Compound  Symmetry  System  Theory  Remark  Result  experiment
monoclinic ordered AlTa0.5Nb0.5O4  Cm  -  LAK  doubtful: it includes the strain energy of another functional's geometry  formation enthalpy -2.93 eV atom⁻¹  -
monoclinic ordered Mo0.5W0.5S2  Cm  -  PBE+D3(BJ)  -  computed min. direct gap 1.584 eV  Mo0.5W0.5S2 (alloy, 2H, P63/mmc): smallest direct gap = 1.94 eV (80 K, reflectance spectroscopy)
rhombohedral ordered In0.5Al0.5P0.5As0.5  R3m  -  PBE  -  formation enthalpy -0.36 eV atom⁻¹  -
triclinic Zr5HfN6  P-1  point defect Ti(Zr) (site 2 of 3), 1 in every 10 substituted  PET-MAD-S 1.6 (machine-learned potential)  -  energy of substitution 0.34 eV  -
cubic zinc telluride (ZnTe)  F-43m  (110) slab, 6.6 Å thick film  r²SCAN+D4  -  ionization potential (IP) 5.43 eV  ionisation energy = 5.75 eV ((110) face)
Mo3TaSe8  -  neutral point defect V(Se) (site 2 of 4) in a sheet, calculated in a cell of 36 atoms  GFN1-xTB (tight binding)  -  density of states N(E) averaged over approximately EF ± 0.4 eV 0.513 states/eV per atom  -
orthorhombic FeNi3  Pmmn  -  PBEsol  -  density of states N(E) averaged over approximately EF ± 0.2 eV 0.862 states/eV per atom; spin polarization ratio near the Fermi energy -63.03 %; maximum local spin moment 2.712 Bohr magnetons  FeNi3 (Pm-3m): ordered moment = 2.75 μB (for Fe, neutron diffraction)
MgZnCd4O6  Cm  -  PBE  -  mean separation ⟨d⟩ between zinc and its 4 closest neighbors 2.020 Å; mean separation ⟨d⟩ between cadmium and its 4 closest neighbors 2.215 Å  -